First-principles data

Calculations on NbC on nitride planes Al·Al·Al·Al·Al·Al·Al·Al·Al·Al on GaN at −2% strain, In in channel plane 4 with our DFT code (PBE) (remark: planes in order from the GaN) yield a sheet density of 16.7 10¹²/cm², a mean barrier height of 2.10 eV, a least buckling of a nitride plane of 0.61 Å, a depth of the electron gas of 8.18 Å and a subband splitting of 1.15 eV.
With HSE (33% exact exchange) defect energies in mass action, we obtain for beryllium-doped GaAs with a dopant concentration of 10^19.2 cm⁻³, grown at 950 °C and anion share 0.5 a log10 of the holes per cm³ of 19.20, a log10 of the compensating charge per cm³ of 14.57, a log10 of the solubility per cm³ of 20.22 and a supersaturation of -0.510 eV.
With PBE, we obtain for the (001) surface of AsCsIr2P in I4mm (another termination) a surface energy of 0.4 J/m2.
Calculations on CdCsO9P3 in Pnma with r2SCAN yield a volume of 16 Å³/atom. When it is measured, the volume is 16.21 Å³/atom (diffraction).
With r2SCAN, we obtain for BaAgSF in Cmme a net moment of 0.0 μB/atom.
Calculations on the (021) surface of Li2NiO3 in C2/m (no spin) with r2SCAN (remark: may be polar) yield a surface energy of 1.5 J/m2.
With r2SCAN, we obtain for C2MgO6Pb in R-3 a density of 5.03 g/cm³, an energy above competing phases of -2 meV/atom and a cohesive energy of 5.51 eV/atom.
Calculations on the (010) surface of Pt-Be compound PtBe in Cmcm with PBE yield a work function of 5.5 eV.
With r²SCAN+rVV10, we obtain for the (100) surface of Ti-V-Tc compound TiVTc2 in Fm-3m a surface energy of 3.7 J/m2.
Calculations on the (100) surface of ε-FeSi in P213 with r2SCAN yield a surface energy of 2.1 J/m2.
With r2SCAN, we obtain for RbCaAs in P4/nmm a density of 3.17 g/cm³, an energy above competing phases of -99 meV/atom and a cohesive energy of 2.94 eV/atom.
Calculations on barium yttrium palladium oxide (BaY2PdO5) in P4/mbm with r2SCAN yield a density of 6.68 g/cm³, an energy above competing phases of -2 meV/atom and a cohesive energy of 6.13 eV/atom.
Calculations on the (102) surface of lithium beryllium nitride (LiBeN) in P4/nmm with r2SCAN yield a surface energy of 1.1 J/m2.
With r2SCAN, we obtain for CsScMo2O8 in P-3m1 a density of 3.47 g/cm³, an energy above competing phases of -27 meV/atom and a cohesive energy of 5.82 eV/atom.
With r2SCAN, we obtain for tantalum molybdenum beryllium boride (Ta2MoBeB5) in C2 a net moment of 0.0 μB/atom.
Calculations on ordered Rb0.5K0.5BiO3 in R-3 with r2SCAN yield an energy of formation of -1.3 eV/atom.
With rev-vdW-DF2, we obtain for the (011) surface of Br2NaOTl3 in Imm2 (remark: perhaps lowered by a distortion) a surface energy of 0.1 J/m2.
Calculations on lithium-doped CuI with a dopant concentration of 10^19 cm⁻³, grown at 150 °C and anion share 0.85 with HSE (33% exact exchange) defect energies in mass action yield a log10 of the holes per cm³ of 20.17, a log10 of the solubility per cm³ of 20.00 and a supersaturation of -0.0840 eV.
Calculations on germanium-doped BP containing 40 mol% BAs, with a dopant concentration of 10^16.8 cm⁻³, after growth in 10^−3 bar of hydrogen at 850 °C and anion share 0 followed by annealing at 575 °C with VASP (PBEsol with hybrid band edges) yield a log10 of the holes per cm³ of 16.73, a log10 of the solubility per cm³ of 17.41 and a supersaturation of -0.219 eV.
Calculations on the (01-12) surface of Li2Ac3Rh7 in R-3m with r2SCAN yield a surface energy of 1.3 J/m2.
With r²SCAN+U, we obtain for a neutral O vacancy in double perovskite Ba2MnMoO6 in Fm-3m (O-rich) a defect formation energy of 4.2 eV.
With r²SCAN+rVV10, we obtain for neodymium indium telluride (NdInTe4) in P4/nbm a density of 6.38 g/cm³ and an energy above competing phases of 153 meV/atom.
Calculations on potassium praseodymium oxide (KPrO2) in R-3m with r2SCAN (remark: 4f moments left out) yield a net moment of 0.0 μB/atom.
Calculations on as-grown diamond (C) with 10^19.3 cm⁻³ B doping (growth temperature 1700 °C) with our DFT code (r²SCAN) (remark: in holes, at the solubility limit) yield a log10 of the doping limit per cm³ of 20.28.
Calculations on LaPt6B2 in R-3m with r2SCAN yield an energy of formation of -0.7 eV/atom.
Calculations on the (111) surface of scandium aluminum hydride (Sc3AlH) in Pm-3m with r²SCAN+rVV10 yield a surface energy of 1.3 J/m2.
With r²SCAN+rVV10, we obtain for IInO6Zn in P42nm a density of 6.42 g/cm³ and a cohesive energy of 3.65 eV/atom.
With VASP (HSE06 on PBE+U geometries), we obtain for magnesium in Al6Ga30N36 a level above the valence edge of 0.4177 eV, a log10 of the hole capture coefficient of -4.61 cm³/s, a DLTS peak temperature of 168 K and a radiative electron capture coefficient of 0.715 10⁻¹³ cm³/s.
With r2SCAN, we obtain for AcBO3 in Pm-3m a net moment of 0.0 μB/atom.
With learned potential, on a structure that it relaxed and DFT didn't, we obtain for the (010) surface of Mg-Ir-Pd compound Mg3IrPd2 in Cmmm an adsorption energy of C by a learned potential, which relaxed the structure of 3.65 eV, an adsorption energy of CH3 by a learned potential, which relaxed the structure of 0.67 eV and an adsorption energy of C less that of CH3 by a learned potential, which relaxed the structure of 2.98 eV.
With r²SCAN+rVV10, we obtain for strontium gallium phosphide (Sr3GaP3) in Cmce an energy of formation of -1.2 eV/atom.
Calculations on a crystal of GaSb with zinc doping of 10^18.83 per cm³, thermally annealed at 400 °C following 400 °C growth at anion share 0.6 under hydrogen at 10^−1 bar with HSE (33% exact exchange) defect energies in mass action (remark: an upper limit) yield a log10 of the compensating charge per cm³ of 12.